Computed values

formula	space group	theory	atomic volume [Å3/atom]	observed
LiFeF3	Fddd	r²SCAN+U	12	-
IrTe6Br3	R-3c	DFT-PBE	35	-
Ni₃V₂O₈	P2₁/c	DFT-r2SCAN	11	Ni3V2O8 (Cmce): volume = 10.65 Å³/atom (diffraction)
Li3OsO4	Fdd2	DFT-r2SCAN	9	-
LuCuTe₂	P2₁/m	DFT-r2SCAN	27	-
rhombohedral FeF₃	-	r²SCAN+U+rVV10	12	volume = 12.98 Å³/atom (diffraction)
PbHg₂Br₂	Pnma	r²SCAN+rVV10	30	-
MgGeTeO₆	P312	DFT-PBEsol	11	-
Na₂CuPdCl₆	P2₁/m	r²SCAN+rVV10	23	-
BiNi₂BP₂O₁₀	P2₁/m	r²SCAN+U	11	volume = 10.81 Å³/atom (293 K, diffraction)
RhF₆	Im3̄m	DFT-r2SCAN	19	-
Rb₂RuBr₄F₂	I4/mmm	r²SCAN+rVV10	28	-